Calculated properties

BaIrF6 (R-3m) by DFT (r2SCAN) (remark: doubtful: the run may have ended in a false, metastable or unconverged electronic or spin state) => density of states within about 0.4 eV of the Fermi energy 0.471 states/eV per atom, spin polarisation near the Fermi level -89.58 %
ScV2 (I4/mmm), (101) surface, 9.0 Å film by rev-vdW-DF2 => calculated bandgap energy 0.00 eV
tetragonal SnHgK2Se4 (I-42m), neutral vacancy on the Hg sublattice (V_{Hg}), 32-site supercell by DFT (LDA) => total spin moment ms of the cell 1.985 μB, maximum site-projected spin moment 0.246 μB
InAl2P3 (Cc), (010) surface, 17.8 Å film by N12 (remark: doubtful: it includes the strain energy of another functional's geometry) => surface energy per unit area 0.76 J/m^2
Mn2TiS6, neutral vacancy on the Mn sublattice (V_{Mn}) in a sheet, 27-site supercell by HISS (remark: doubtful) => calculated widest DOS gap near the Fermi level EF 0.524 eV, calculated energy gap between occupied and unoccupied states 0.524 eV
Ca6AgGa5 (Cmmm), (100) surface, 7.7 Å film by DFT-PBEsol (remark: doubtful: the cells may differ in a second way, such as a distortion that only some of them made, so their differences needn't come from the stated change) => surface energy per unit area 0.81 J/m^2
trigonal TiZr2S6 (P-3m1), S-site N (N_{S}) (site 2 of 3), sublattice concentration 1/24 by r2SCAN+D3(BJ) (remark: doubtful) => substitution energy E_sub 1.89 eV
orthorhombic Co5Mn6Ge (Cmmm) by DFT (r2SCAN) => density of states within about 0.4 eV of the Fermi energy 0.645 states/eV per atom, spin polarisation near the Fermi level 20.89 %, polycrystalline shear modulus in the Voigt-Reuss-Hill approximation 100.2 GPa, Hill Young's modulus EH 227.5 GPa, maximum site-projected spin moment 3.290 μB, Poisson's ratio (Hill) 0.135
CuAlTe2 (I-42d), Rh substituting for Al, 1 in 8 by hybrid DFT (HSE06) (remark: doubtful: it includes the strain energy of another functional's geometry) => substitution energy E_sub 2.20 eV
monoclinic Sn2AgNi3Sb(010) surface (Cm), 8.2 Å thick layer by hybrid DFT (HSE06) => work function 4.64 eV
orthorhombic GaAu6Mg5(001) surface (Immm), 20.8 Å thick layer by DFT-PBEsol => work function 4.10 eV
TaNi6Cu5 (P2/m), (001) surface, 18.4 Å film by HSEsol => work function 4.72 eV
Zr3RuFe2 (P4/mmm), neutral Zr vacancy (8-fold site), 24-atom cell, from the pure elements by PET-OMat-S (machine-learned potential) => formation energy E_f 3.94 eV
trigonal AgCo(11-20) surface (P3m1), 4.0 Å thick layer by DFT (r2SCAN) (remark: doubtful) => spin polarisation near the Fermi level -45.63 %
tetragonal In8CuCoPd2 (I4/mmm) by hybrid DFT (HSE06) => density of states within about 0.4 eV of the Fermi energy 0.351 states/eV per atom, highest phonon frequency at q = 0 for the cell used in the calculation 199.0 cm⁻¹
orthorhombic Ni3La2(110) surface (Cmce), 6.6 Å thick layer by vdW-DF => work function 2.47 eV
tetragonal Rb2PoBr6 (I4/m), Br-site Se (Se_{Br}) (3-fold site), sublattice concentration 1/24 by DFT-PBEsol => calculated energy gap between occupied and unoccupied states 0.459 eV
trigonal ordered In0.375Ga0.625Se0.75S0.25 (P3m1), neutral Li interstitial (Li_{i}), 48-atom supercell, referenced to the pure elements by r2SCAN+D3(BJ) => formation energy E_f -0.44 eV
tetragonal CaRbCl3 (P4/mbm) by DFT-PBEsol => volume per atom 29.2 Å3/atom
tetragonal Al4Mo11Nb (I-42m), neutral vacancy on the Mo sublattice (V_{Mo}) (site 1 of 3), 32-atom supercell, referenced to the pure elements by MACE-MPA-0 (machine-learned potential) => formation energy E_f 2.72 eV
post-perovskite MgGeO3 by hybrid DFT (HSE06) => calculated widest DOS gap near the Fermi level EF 4.715 eV, calculated energy gap between occupied and unoccupied states 4.715 eV; vs expt.: MgGeO3 (Pbca): optical gap = 5.68 eV (polycrystal, 295 K, diffuse reflectance)
YPdAu4 (R3m), Cd substituting for Au (6-fold site), 25% Cd by hybrid DFT (HSE06) => density of states within about 0.4 eV of the Fermi energy 0.355 states/eV per atom
BaCuSbSe3 (P21/m) by hybrid DFT (HSE06) => calculated bandgap energy 1.31 eV
monoclinic TiK2Br4I2(001) surface (C2/m), 6.2 Å thick layer by DFT-PBEsol => ionization potential 5.95 eV